formula & symmetry & method & mean atomic volume [A^3/atom] & experimental value \\
\hline
sodium bismuth niobium oxide NaBi$_5$Nb$_4$O$_{18}$ & Cm, monoclinic & r2SCAN & 13.6 & - \\
ordered Hf$_{0.5}$Ti$_{0.5}$Al$_3$ & P4/mmm, tetragonal & r2SCAN & 16.1 & - \\
NiIrTe6 & R-3 & r2SCAN & 24.6 & - \\
Ti-Fe-Ir compound TiFeIr$_2$ & P4/mmm, tetragonal & r2SCAN & 13.9 & - \\
Ir-Pd-Al compound IrPdAl$_2$ & P4/mmm, tetragonal & r2SCAN & 13.9 & - \\
MnSb$_2$O$_6$ & P321, trigonal & r2SCAN+U & 11.9 & volume 11.75 Å³/atom (diffraction) \\
strontium magnesium gallium arsenide Sr$_2$MgGa$_2$As$_4$ & C2/m, monoclinic & r2SCAN & 24.1 & - \\
Sr-La-Y compound SrLa$_2$Y & R3m, rhombohedral & r2SCAN & 40.8 & - \\
Sc-Hf compound Sc$_4$Hf & Cmmm, orthorhombic & r2SCAN & 24.0 & - \\
SrCuCrS3 & P21/m & r2SCAN & 19.1 & - \\
Mg$_2$SiTe$_4$ & Pnma, orthorhombic & r2SCAN+rVV10 & 29.7 & - \\
monoclinic Ba5PdI4 & C2/m & r2SCAN+rVV10 & 41.7 & - \\
triclinic Ca$_5$As$_3$O$_{12}$F apatite & - & r2SCAN & 13.3 & volume 13.46 Å³/atom (diffraction) \\
C14H17N3O2 & C2 & r2SCAN+rVV10 & 9.0 & - \\
scandium nickel phosphide Sc$_2$Ni$_8$P & Amm2, orthorhombic & r2SCAN & 12.7 & - \\
Pb3Cu3(PO4)4 & C2/c & r2SCAN & 13.5 & - \\